Simulation summary

Heusler ScPd<sub>2</sub>Sn
functional: the RPA on formation and cohesion (on r2SCAN's orbitals)
remark: from white Sn
RPA formation energy: -0.95 eV per atom

Zr<sub>4</sub>Zn<sub>2</sub>O [C2/m]
functional: the RPA on formation and cohesion (on r2SCAN's orbitals)
remark: from hcp Zr
RPA formation energy: -0.97 eV per atom

NaCaP [P-62m]
functional: the RPA on formation and cohesion (on r2SCAN's orbitals)
RPA formation energy: -0.93 eV per atom
cohesive energy E<sub>coh</sub> from ACFDT-RPA: 2.90 eV per atom

Be<sub>2</sub>SnGeP<sub>4</sub> [I-4]
functional: the RPA on formation and cohesion (on r2SCAN's orbitals)
remark: from white Sn
RPA formation energy: -0.37 eV per atom

B3 aluminum phosphide
functional: the RPA on formation and cohesion (on r2SCAN's orbitals)
RPA formation energy: -0.82 eV per atom
cohesive energy E<sub>coh</sub> from ACFDT-RPA: 4.10 eV per atom
measured: formation enthalpy = -164.4 kJ/mol (zincblende, 298.15 K), cohesive energy = 4.26 eV per atom (bulk 3D crystal)

K<sub>2</sub>CuAs [Cmcm]
functional: the RPA on formation and cohesion (on r2SCAN's orbitals)
RPA formation energy: -0.45 eV per atom

ZrTi<sub>2</sub>H<sub>4</sub> [I4<sub>1</sub>/a]
functional: the RPA on formation and cohesion (on r2SCAN's orbitals)
remark: from hcp Zr and hcp Ti
RPA formation energy: -0.42 eV per atom

α-VO(SO4) [P4/n]
functional: the RPA on formation and cohesion (on r2SCAN's orbitals)
remark: from bcc V and O2 molecules
RPA formation energy: -1.833 eV per atom
measured: VO(SO4) (phase not stated): formation enthalpy = -312.5 kcal/mol (298 K)

CaNi<sub>4</sub>As<sub>2</sub> [P4<sub>2</sub>/mnm]
functional: the RPA on formation and cohesion (on r2SCAN's orbitals)
remark: from grey As
RPA formation energy: -0.496 eV per atom

perovskite CsCaH3 [Pm-3m]
functional: the RPA on formation and cohesion (on r2SCAN's orbitals)
RPA formation energy: -0.52 eV per atom

CoGa<sub>2</sub> [P4/mmm]
functional: the RPA on formation and cohesion (on r2SCAN's orbitals)
remark: from ferromagnetic hcp Co
RPA formation energy: -0.256 eV per atom

aluminum selenide [Cc]
functional: the RPA on formation and cohesion (on r2SCAN's orbitals)
RPA formation energy: -1.08 eV per atom
cohesive energy E<sub>coh</sub> from ACFDT-RPA: 3.79 eV per atom
measured: formation enthalpy = -569 kJ/mol, or -1.18 eV/atom (298 K, thermochemical tables); Al2Se3 (phase not stated): cohesive energy = 3.93 eV per atom (heats of formation)

Ce<sub>2</sub>Ru<sub>2</sub>Sn [Cmmm]
functional: the RPA on formation and cohesion (on r2SCAN's orbitals)
remark: from white Sn
RPA formation energy: -0.499 eV per atom

Ti<sub>3</sub>InN [Pm-3m]
functional: the RPA on formation and cohesion (on r2SCAN's orbitals)
remark: from hcp Ti and fcc In
RPA formation energy: -0.861 eV per atom

MgBe2Se3 [Cmc21]
functional: the RPA on formation and cohesion (on r2SCAN's orbitals)
RPA formation energy: -1.16 eV per atom
cohesive energy E<sub>coh</sub> from ACFDT-RPA: 3.64 eV per atom

α-cristobalite SiO2 [P41212]
functional: the RPA on formation and cohesion (on r2SCAN's orbitals)
RPA formation energy: -3.05 eV per atom
cohesive energy E<sub>coh</sub> from ACFDT-RPA: 6.17 eV per atom
measured: formation enthalpy = -909.5 kJ/mol, or -3.142 eV/atom (α-cristobalite, 298 K), cohesive energy = 6.4 eV per atom (α-cristobalite)